Calculated properties

crystal, space group, case, method, remark, result, experiment
trigonal ZrPtS3Te, #156, "biaxial ε_∥ = +1%, (0001) plane", r²SCAN+D3(BJ), -, computed electronic band gap 0.29 eV, -
Ag3BiTe4, I-42m, -, vdW-DF-cx, -, N(E) within ~0.2 eV of E_F 0.651 states/eV per atom, -
cubic SrInF6, #225, -, MGGAC, -, N(E) within ~0.2 eV of E_F 2.274 states/eV per atom, -
Cs2HgGeSe4, I-4, -, GGA-PBEsol, -, bulk modulus K 22 GPa, -
GeAs, I4mm, -, SevenNet-0 (machine-learned potential), -, average volume per atom 21.5 Å3/atom, -
Ag2TiF6, P-31m, -, GGA-PBEsol, -, lowest optical phonon frequency at Γ (imaginary shown as negative) 23.93 cm-1; average ε_∞ 3.444; directionally averaged long-wavelength refractive index 1.856; birefringence (n_e − n_o) 0.022, -
hexagonal Nb4Li3, #191, -, GGA-PBEsol, -, enthalpy of formation 0.43 eV/atom, -
monoclinic ordered Al1.5In0.5S2Se, #8, -, HSE06 hybrid DFT, without LO-TO splitting, ω_max(Γ) 487 cm-1, -
ZnSe, P3m1, "+3% biaxial strain in the (0001) plane, other dimensions held", vdW-DF-cx, -, strain energy 16.92 meV per atom; mean in-plane normal stress in the tension-positive convention 3.629 GPa, -
orthorhombic ordered CaCdSi0.5Ge0.5, #74, -, DFT-LDA, -, average volume per atom 22.2 Å3/atom, -
cubic CaAu5, #216, -, GGA-PBEsol, -, enthalpy of formation -0.40 eV/atom, -
trigonal Rb2NaAlF6, #164, -, HSE06 hybrid DFT, -, "computed direct gap E_g,dir 8.129 eV", -
trigonal Sc3In2GaN6, #156, -, r2SCAN meta-GGA, -, ε_s 12.5, -
hexagonal FeNiP, #189, [11-20]–[0001] shear strain: +5.4%, r2SCAN meta-GGA, without LO-TO splitting, ω_max(Γ) 425 cm-1, -
rhombohedral AgCNS, #160, "ε_[1-100] = +1%, uniaxial", r2SCAN meta-GGA, -, strain energy 0.056 meV per atom; uniaxial stress (tension positive) 0.080 GPa, -
EuY2O4I, P4/mmm, -, MACE-MPA-0 (machine-learned potential), without LO-TO splitting, ω_max(Γ) 483 cm-1, -
Au5In, P4/mmm, -, r2SCAN meta-GGA, -, average volume per atom 18.4 Å3/atom, -
monoclinic Sr2AgAuO4, #12, -, GGA-PBEsol, without LO-TO splitting, ω_max(Γ) 557 cm-1, -
rhombohedral ruthenium(III) oxide, #167, -, r2SCAN meta-GGA, -, enthalpy of formation -0.92 eV/atom, -
Ra3Sr3S2O4, P-1, -, PET-MAD-S 1.6+D3(BJ) (machine-learned potential), doubtful: the cell and its end members may not have kept one structure, formation energy referenced to the R-3m phases of RaSrS2 and RaSrO2 71.83 meV per atom, -
orthorhombic NiAuIn, #74, -, BLYP, -, N(E) within ~0.2 eV of E_F 0.379 states/eV per atom, -
cubic RbTaF3, #221, "biaxial ε_∥ = -2.25%, (001) plane", GGA-PBEsol, -, lowest optical phonon frequency at Γ (imaginary shown as negative) 72.45 cm-1, -
MgO, Fm-3m, +0.8% uniaxial strain along [110], r2SCAN meta-GGA, -, strain energy 0.600 meV per atom; uniaxial stress (tension positive) 2.571 GPa, -
hexagonal MgMoN2, #194, "biaxial ε_∥ = +1%, (0001) plane", r2SCAN meta-GGA, -, average volume per atom 9.8 Å3/atom, "unstrained MgMoN2 (P63/mmc): volume 9.68 Å³/atom (298 K, diffraction)"
TiSnPtS6, R3, -, HLE16, doubtful, average ε_∞ 10.72; directionally averaged long-wavelength refractive index 3.274, -
tetragonal Hf3TiCN2, #107, -, GGA-PBEsol, -, enthalpy of formation -1.36 eV/atom, -
tetragonal Cd3Pt4In, #139, -, GGA-PBEsol, -, average volume per atom 16.8 Å3/atom, -
cubic La3SnO, #221, "+1.6% biaxial strain in (001), no Poisson relaxation", GGA-PBEsol, without LO-TO splitting, ω_max(Γ) 351 cm-1, -
tetragonal MgLa3Y2, #123, -, r2SCAN meta-GGA, doubtful: it relaxed to a cell whose proportions differ from the given one's by over 8%, enthalpy of formation -0.01 eV/atom, -
orthorhombic Ge2N2O, #36, "ε = +2% along [010], all other strain components zero", PET-MAD-S 1.6 (machine-learned potential), -, strain energy 2.437 meV per atom; uniaxial stress (tension positive) 2.673 GPa, -
tetragonal BaAg2Br8, #97, "ε_[110] = +2%, uniaxial", PET-MAD-S 1.6 (machine-learned potential), doubtful: it relaxed to a cell whose proportions differ from the given one's by over 8%, strain energy 0.736 meV per atom; uniaxial stress (tension positive) 0.354 GPa, -
hexagonal ordered Mg0.5Zn0.5O, #187, "biaxial ε_∥ = +1%, (10-10) plane", DD-RSH-CAM, -, "computed direct gap E_g,dir 5.341 eV", "Mg0.5Zn0.5O (alloy, P63mc): band gap 4.5 eV (film)"